Computed values

r2SCAN run on HfCuIr2Co2Al2 (space group P-4m2), +1.5% biaxial strain in the (001) plane finished: lattice parameter a = 4.282 Å, lattice constant c = 5.912 Å, mass per unit volume = 12.23 g cm⁻³, mean nearest-neighbour distance = 2.580 Å, shortest Ir nearest-neighbour distance = 2.568 Å, maximum first-shell Ir–neighbour separation r_max = 3.097 Å
r2SCAN run on Y3Pd2Al7 (space group R-3m), +1% uniaxial strain along [0001] finished: lattice parameter a = 5.471 Å, lattice constant c = 26.22 Å, mass per unit volume = 4.899 g cm⁻³, mean nearest-neighbour distance = 2.751 Å, shortest Pd nearest-neighbour distance = 2.578 Å, maximum first-shell Pd–neighbour separation r_max = 2.635 Å
PBEsol run on Mn2Fe4CoNi5 (space group Pmm2) finished: lattice parameter a = 2.449 Å, lattice constant b = 3.516 Å, lattice constant c = 14.73 Å, mass per unit volume = 8.978 g cm⁻³, mean nearest-neighbour distance = 2.429 Å
r2SCAN run on La3FeO6 (space group Cmc21) finished: lattice parameter a = 9.390 Å, lattice constant b = 11.82 Å, lattice constant c = 5.699 Å, mass per unit volume = 5.973 g cm⁻³, mean nearest-neighbour distance = 2.124 Å
HSE06 run on NiAs-type BaO (space group P63/mmc), -2.4% biaxial strain in the (11-20) plane finished: lattice parameter a = 3.735 Å, lattice constant c = 6.435 Å, mass per unit volume = 6.404 g cm⁻³, mean nearest-neighbour distance = 2.669 Å, shortest Ba nearest-neighbour distance = 2.669 Å, maximum first-shell Ba–neighbour separation r_max = 2.732 Å [lab value: unstrained BaO (rock salt, Fm-3m): density 5.992 g/cm³ (298 K, X-ray density)]
HSE06 run on Na2BaSrB2O6 (space group Cm), -2% biaxial strain in the (100) plane finished: lattice parameter a = 9.506 Å, lattice constant b = 5.377 Å, lattice constant c = 6.037 Å, mass per unit volume = 4.253 g cm⁻³, mean nearest-neighbour distance = 1.742 Å, shortest Ba nearest-neighbour distance = 2.705 Å
r²SCAN+D3(BJ) run on C5H5BrClN (space group Pca21), at 1 GPa finished: lattice parameter a = 14.18 Å, lattice constant b = 4.122 Å, lattice constant c = 10.34 Å, mass per unit volume = 2.137 g cm⁻³, mean nearest-neighbour distance = 1.222 Å, shortest H nearest-neighbour distance = 1.069 Å [lab value: C5H5BrClN (Pca21): a = 14.274, b = 4.44, c = 10.581 Å (297 K, X-ray diffraction, on the paper's own axes)]
r²SCAN+D3(BJ) run on 1T-niobium(IV) selenide finished: lattice parameter a = 3.481 Å, lattice constant c = 6.239 Å, mass per unit volume = 6.363 g cm⁻³, mean nearest-neighbour distance = 2.598 Å [lab value: a = 3.53, c = 6.29 Å (CdI2 type, listed with 1050 C); NbSe2 (P63/mmc): density 6.3 g/cm³]
HSE06+D3 run on C22H16N2 (space group P21/c), at 1 GPa finished: lattice parameter a = 8.966 Å, lattice constant c = 11.60 Å, mass per unit volume = 1.361 g cm⁻³, mean nearest-neighbour distance = 1.148 Å, shortest N nearest-neighbour distance = 1.322 Å, maximum first-shell N–neighbour separation r_max = 1.339 Å [lab value: C22H16N2 (P21/c): a = 9.059, b = 7.515, c = 12.102 Å (single crystal, 120 K, single-crystal X-ray diffraction, on the paper's own axes)]
r2SCAN run on InAl2GaSb3As (space group Pm), +2% biaxial strain in the (001) plane finished: lattice parameter a = 7.271 Å, lattice constant b = 4.423 Å, lattice constant c = 7.418 Å, mass per unit volume = 4.724 g cm⁻³, mean nearest-neighbour distance = 2.626 Å, shortest Ga nearest-neighbour distance = 2.622 Å
r²SCAN+D3(BJ) run on VNbO5 (space group P4/nmm) finished: lattice parameter a = 6.767 Å, lattice constant c = 4.001 Å, mass per unit volume = 4.057 g cm⁻³, mean nearest-neighbour distance = 1.779 Å, shortest V nearest-neighbour distance = 1.609 Å, maximum first-shell V–neighbour separation r_max = 1.609 Å
r2SCAN run on Pd5AuCu8 (space group Amm2) finished: lattice parameter a = 4.038 Å, lattice constant b = 4.043 Å, mass per unit volume = 11.14 g cm⁻³, mean nearest-neighbour distance = 2.515 Å, shortest Cu nearest-neighbour distance = 2.447 Å, maximum first-shell Cu–neighbour separation r_max = 2.857 Å